At the r2SCAN level, Cs4Te3Se [Pm] shows a median energy of the optical transitions of 5.177 eV.
At the PBEsol level, CoTa<sub>7</sub> [#200] shows a Poisson's ratio (Hill average) of 0.337, a longitudinal speed of sound in a polycrystal of 4.439 km/s, a transverse speed of sound in a polycrystal of 2.201 km/s and an elastic Debye temperature of 286.2 K.
According to GAM, BiInPb<sub>2</sub>S<sub>5</sub> [#36] (remark: doubtful: it includes the strain energy of another functional's geometry) has an energy of formation of -0.4 eV per atom.
According to HSE06+D3, S [#154] (under 0.5 GPa pressure) has a change in volume of -6.523 %.
According to r2SCAN, GaLaY<sub>3</sub>Zn<sub>3</sub> [#160] (25% unlike-species pairs, R3m ordering) has an energy of formation of -0.4 eV per atom.
At the PBEsol level, AsMoPTa [#44] (-0.75% [100] uniaxial strain) shows a density of states within about 0.2 eV of the Fermi level of 0.384 states/eV per atom, a mean Fermi velocity of 4.811 10⁵ m/s, an energy relative to the unstrained cell of 0.802 meV/atom and a uniaxial stress, positive in tension of -2.140 GPa.
According to SevenNet-0 (machine-learned potential), ErPdO2 [R-3m] has a lowest optical phonon at the zone centre (negative if imaginary) of 91.46 cm⁻¹.
At the MACE-MPA-0 (machine-learned potential) level, In4CuO7 [C2/m] shows a volume of 14 Å³ per atom.
According to HISS, C<sub>8</sub>H<sub>6</sub>Se<sub>2</sub> [#14] has a theoretical band gap of 3.3 eV.
In the lab, unstrained MoNi4 (I4/m) shows a volume of 11.66 Å³/atom (diffraction). At the PET-OMat-S (machine-learned potential) level, MoNi<sub>4</sub> [#87] (-0.75% [110] uniaxial strain) shows a volume of 12 Å³ per atom.
At the r2SCAN level, SnGe3O8 [C2/m] (-1% uniaxial strain along [100]) shows a mean electron mass of 0.24 electron masses.
At the LAK level, Co<sub>7</sub>Mn [#225] (biaxial ε<sub>∥</sub> = +1%, (001) plane) shows a density of states within about 0.2 eV of the Fermi level of 0.550 states/eV per atom, a spin polarisation near the Fermi level of -56.91 % and a largest spin moment on one atom of 3.301 μB.
At the r2SCAN level, Ni<sub>2</sub>PtSi<sub>4</sub>Ti [#6] (-3% [001] uniaxial strain) shows a longest distance from Si to its first shell of neighbours of 2.673 Å and a mean transverse strain of 1.131 %.
At the SCAN level, ClH [#62] (under 6 GPa pressure) shows a mean electron mass of 0.57 electron masses.
At the PBEsol level, InNi<sub>2</sub>Pd [#123] (biaxial ε<sub>∥</sub> = +2%, (001) plane) shows a volume of 14 Å³ per atom.
At the HSE06 level, AsS<sub>4</sub>Sc<sub>4</sub> [#12] (+4.5% strain along [100], no Poisson relaxation) shows a density of states within about 0.2 eV of the Fermi level of 0.237 states/eV per atom.